Calculations on TaBiBa2O6 (space group R-3, no. 148) ((10-10) plane strained biaxially by +1.5%) with DFT (PBEsol) yield a theoretical lowest direct band-gap energy E_dir of 2.374 eV. Measurements on TaBiBa2O6 (R-3) find a band gap of 3.2 eV (film, 40 nm, optical absorption). With DFT-LDA, we obtain for cubic Ag2O (space group Pn-3m, no. 224) an elastic stiffness coefficient c11 of 104.5 GPa, an elastic stiffness coefficient c12 of 103.8 GPa and an elastic stiffness coefficient c44 of -4.90 GPa. With HSE06@PBE, we obtain for Ga2PAs (space group P3m1, no. 156) (-3% biaxial strain parallel to (10-10), zero out-of-plane strain) a theoretical lowest direct band-gap energy E_dir of 1.511 eV. In the lab, GaP0.5As0.5 (alloy, F-43m) shows a smallest direct gap of 2.04 eV (polycrystal, 1e+17 carriers per cm³, 300 K, electroreflectance). With DFT (PBE), we obtain for SnTiSr2O6 (space group I4/m, no. 87) (external pressure of 2 GPa) a frequency of the lowest Γ-point optical mode (negative values denote imaginary frequencies) of -43.33 cm^-1, a one-third of the trace of the high-frequency dielectric tensor of 4.970, a long-wavelength index of refraction (isotropic average) of 2.229 and a birefringence (ne − no) of 0.018. Calculations on MoSi2-type Au2Al (space group I4/mmm) (at 8 GPa) with DFT (PBEsol) (remark: without LO-TO splitting) yield a highest phonon wavenumber at q = 0 (without LO–TO splitting) of 230 cm^-1. Calculations on YB6 (space group Pm-3m, no. 221) with DFT (PBE) yield a density of electronic states g(E) within roughly 0.2 eV on either side of the Fermi level of 0.126 states/eV per atom, a Hill shear modulus of 83.31 GPa, a Hill-averaged Young's modulus of 215.4 GPa, an elastic stiffness coefficient c11 of 460.2 GPa, an elastic stiffness coefficient c12 of 29.33 GPa and an elastic stiffness coefficient c44 of 38.51 GPa. Experimentally, it has a Young's modulus of 383 GPa. Calculations on SnNiZr (space group P-62m, no. 189) with SevenNet-0 (machine-learned potential) yield a Hill shear modulus of 24.53 GPa, a Hill-averaged Young's modulus of 69.07 GPa, an elastic stiffness coefficient c11 of 159.1 GPa, an elastic stiffness coefficient c12 of 113.9 GPa, an elastic stiffness coefficient c13 of 109.9 GPa and an elastic stiffness coefficient c33 of 139.6 GPa. Experiment gives SnNiZr (half-Heusler, F-43m) a shear modulus of 85 GPa (isotropic polycrystal, printed as c44, RUS) and a Young's modulus of 187.7 GPa (polycrystal, RUS). With DFT (PBE), we obtain for Al6NiCoRu (space group P3m1, no. 156) a formation energy from the elements of -0.3 eV/atom. With MACE-MPA-0 (machine-learned potential), we obtain for BiSnAu2 (space group P-6m2, no. 187) an elastic stiffness coefficient c44 of 16.19 GPa, a Voigt-Reuss-Hill Poisson ratio ν_VRH of 0.415, a longitudinal sound velocity vl (polycrystalline) of 2.655 km/s, a S-wave velocity of the polycrystalline material of 1.014 km/s and a Debye characteristic temperature from elastic data of 116.9 K. Calculations on A15 Mo3Si (space group Pm-3n) with DFT (PBE) yield a formation energy from the elements of -0.3 eV/atom. When it is measured, the formation enthalpy is -116.4 kJ/mol (cubic). Calculations on BaB12Si (space group P4/mmm) with SevenNet-l3i5 (machine-learned potential) yield a V/N of 11 Å3/atom. With DFT (PBEsol), we obtain for AgLi2 (space group P6/mmm, no. 191) (at the lattice parameters of Li2Pt) a density of electronic states g(E) within roughly 0.2 eV on either side of the Fermi level of 0.330 states/eV per atom, a mean Fermi speed of 7.506 10⁵ m/s, a ħω_p (directional average) of 6.816 eV, an in-plane Drude plasma frequency of 6.883 eV, a c-axis Drude plasma frequency of 6.679 eV and a bulk resistivity × MFP, directional mean of 9.112 10⁻¹⁶ Ω m². Calculations on V2Ti3C2N3 (space group R3m, no. 160) (sheared by +5.4% between the [0001] and [1-100] axes) with DFT-LDA yield a mean distance to the closest neighbouring atom of 2.013 angstrom, a minimum distance from N to its nearest neighbors of 2.002 angstrom and a maximum distance from N to its first-shell neighbors of 2.149 angstrom. Calculations on TlCsFBr (space group P4mm, no. 99) with DFT-LDA (remark: doubtful) yield a directional harmonic mean hole mass ⟨1/mh*⟩⁻¹ of 0.730 m0. Calculations on Cd3STe2 (space group Cm, no. 8) (external pressure of 1 GPa) with HSE06@PBE yield a theoretical lowest direct band-gap energy E_dir of 0.996 eV. Calculations on CrO3 (space group Ama2, no. 40) ((010) plane strained biaxially by +0.8%) with PBE+D3(BJ) yield a maximum distance from Cr to its first-shell neighbors of 1.758 angstrom and an out-of-plane strain ε⊥ for the (010) orientation of -0.831 %.